{"formula": "ScAlN2", "sg": "P-4m2", "case": "at 1.5 GPa", "xc": "DFT (PBEsol)", "unit-cell parameter a [Å]": 3.244, "cell parameter along the c axis [Å]": 4.636, "density [g/cm3]": 3.401, "mean nearest-neighbour distance [Å]": 1.961, "shortest Al–neighbor distance in the first coordination shell [Å]": 1.927, "maximum first-shell Al–neighbour separation r_max [Å]": 1.927}
{"formula": "ScInAlN3", "sg": "P3m1", "case": "-1% biaxial strain in the (0001) plane", "xc": "r2SCAN meta-GGA", "unit-cell parameter a [Å]": 3.098, "cell parameter along the c axis [Å]": 7.677, "density [g/cm3]": 5.954, "mean nearest-neighbour distance [Å]": 2.165, "shortest In–neighbor distance in the first coordination shell [Å]": 2.268, "maximum first-shell In–neighbour separation r_max [Å]": 2.301}
{"formula": "LaFe2C2", "sg": "I4/mmm", "case": "+4.5% biaxial strain in the (001) plane", "xc": "r2SCAN meta-GGA", "unit-cell parameter a [Å]": 3.595, "cell parameter along the c axis [Å]": 9.955, "density [g/cm3]": 7.088, "mean nearest-neighbour distance [Å]": 2.171, "shortest C–neighbor distance in the first coordination shell [Å]": 1.947, "maximum first-shell C–neighbour separation r_max [Å]": 1.947}
{"formula": "Al4GeHfO10", "sg": "Amm2", "case": "at 2.5 GPa", "xc": "HSE06 hybrid DFT", "unit-cell parameter a [Å]": 9.814, "cell length b [Å]": 3.577, "cell parameter along the c axis [Å]": 9.388, "density [g/cm3]": 5.231, "mean nearest-neighbour distance [Å]": 1.842, "shortest Al–neighbor distance in the first coordination shell [Å]": 1.787}
{"formula": "Ba2Al4Si3Ge", "sg": "P-4m2", "xc": "r2SCAN meta-GGA", "unit-cell parameter a [Å]": 4.718, "cell parameter along the c axis [Å]": 9.994, "density [g/cm3]": 4.027, "mean nearest-neighbour distance [Å]": 2.785}
{"formula": "fluorite ThO2", "case": "at 9 GPa", "xc": "r2SCAN meta-GGA", "unit-cell parameter a [Å]": 5.526, "density [g/cm3]": 10.39, "mean nearest-neighbour distance [Å]": 2.393, "shortest Th–neighbor distance in the first coordination shell [Å]": 2.393, "maximum first-shell Th–neighbour separation r_max [Å]": 2.393, "volume change [%]": -4.026, "experiment": "ThO2 (Fm-3m) at ambient pressure: density 9.86 g/cm³ (298 K); ThO2 (thorianite, fluorite type, Fm-3m) at ambient pressure: a = 5.595 Å"}
{"formula": "Ni2Ge", "sg": "P63/mmc", "xc": "r2SCAN meta-GGA", "unit-cell parameter a [Å]": 3.980, "cell parameter along the c axis [Å]": 5.031, "density [g/cm3]": 9.144, "mean nearest-neighbour distance [Å]": 2.370, "shortest Ge–neighbor distance in the first coordination shell [Å]": 2.298, "maximum first-shell Ge–neighbour separation r_max [Å]": 2.620, "experiment": "a = 3.95, c = 5.04 Å (NiAs type, composition may deviate from nominal)"}
{"formula": "PbSnSe2", "sg": "P4/mmm", "xc": "r2SCAN meta-GGA", "unit-cell parameter a [Å]": 4.316, "cell parameter along the c axis [Å]": 6.103, "density [g/cm3]": 7.068, "mean nearest-neighbour distance [Å]": 3.052}
{"formula": "Ta2WN3", "sg": "Amm2", "xc": "r2SCAN meta-GGA", "unit-cell parameter a [Å]": 2.879, "cell length b [Å]": 2.910, "cell parameter along the c axis [Å]": 15.13, "density [g/cm3]": 15.40, "mean nearest-neighbour distance [Å]": 2.209}
{"formula": "Ga4AlAs2Sb3", "sg": "Cm", "xc": "r2SCAN meta-GGA", "unit-cell parameter a [Å]": 13.94, "cell length b [Å]": 4.214, "cell parameter along the c axis [Å]": 10.31, "density [g/cm3]": 5.173, "mean nearest-neighbour distance [Å]": 2.537, "conventional-cell β [°]": 119.6}
{"formula": "PtPdSn4", "sg": "P4/mmm", "xc": "DFT (PBEsol)", "unit-cell parameter a [Å]": 4.557, "cell parameter along the c axis [Å]": 6.475, "density [g/cm3]": 9.588, "mean nearest-neighbour distance [Å]": 2.794}
{"formula": "HfZr2Se3Te3", "sg": "P3m1", "case": "at 4.5 GPa", "xc": "r²SCAN+D3(BJ)", "unit-cell parameter a [Å]": 3.754, "cell parameter along the c axis [Å]": 18.53, "density [g/cm3]": 7.201, "mean nearest-neighbour distance [Å]": 2.741, "shortest Hf–neighbor distance in the first coordination shell [Å]": 2.655, "maximum first-shell Hf–neighbour separation r_max [Å]": 2.657}
{"formula": "BeZn4S4Se", "sg": "R3m", "xc": "r2SCAN meta-GGA", "unit-cell parameter a [Å]": 3.777, "cell parameter along the c axis [Å]": 46.59, "density [g/cm3]": 4.135, "mean nearest-neighbour distance [Å]": 2.279}
{"formula": "theta-Al2O3", "case": "-1.5% uniaxial strain along [010]", "xc": "r2SCAN meta-GGA", "unit-cell parameter a [Å]": 11.88, "cell length b [Å]": 2.866, "cell parameter along the c axis [Å]": 5.618, "density [g/cm3]": 3.647, "mean nearest-neighbour distance [Å]": 1.781, "shortest Al–neighbor distance in the first coordination shell [Å]": 1.748, "experiment": "Al2O3 (C2/m): a = 11.854, b = 2.904, c = 5.622 Å (neutron powder diffraction, on the paper's own axes); unstrained Al2O3 (θ, C2/m): density 3.56 g/cm³ (293 K)"}
{"formula": "AlTe", "sg": "R3m", "xc": "r²SCAN+D3(BJ)", "unit-cell parameter a [Å]": 4.078, "cell parameter along the c axis [Å]": 26.04, "density [g/cm3]": 4.107, "mean nearest-neighbour distance [Å]": 2.613, "shortest interatomic distance involving Al [Å]": 2.555}
{"formula": "GeSi2", "sg": "P-3m1", "case": "at 2 GPa", "xc": "r2SCAN meta-GGA", "unit-cell parameter a [Å]": 3.868, "cell parameter along the c axis [Å]": 9.464, "density [g/cm3]": 3.488, "mean nearest-neighbour distance [Å]": 2.353, "shortest Ge–neighbor distance in the first coordination shell [Å]": 2.374, "maximum first-shell Ge–neighbour separation r_max [Å]": 2.388}